{"formula": "K2PdC2", "sg": "P-3m1", "xc": "DFT-r2SCAN", "shear modulus (Hill average) [GPa]": 16.20, "Young's modulus (Hill average) [GPa]": 42.48, "elastic constant C11 [GPa]": 39.92, "elastic constant C12 [GPa]": 18.45, "elastic constant C13 [GPa]": 11.41}
{"formula": "Se", "sg": "P3121", "xc": "PET-OMAD-S+D3(BJ) (machine-learned potential)", "volume [Å³/atom]": 22.4, "experiment": "volume 26.10 Å³/atom (diffraction)"}
{"formula": "SrPbTi2O6", "sg": "P4/mmm", "case": "under biaxial strain of -1.2% in the (001) plane", "xc": "RPBE", "remark": "doubtful", "electron effective mass [m_e]": 0.64}
{"formula": "KCuH2O2", "sg": "C2", "xc": "DFT-PBEsol", "computed band gap [eV]": 2.30}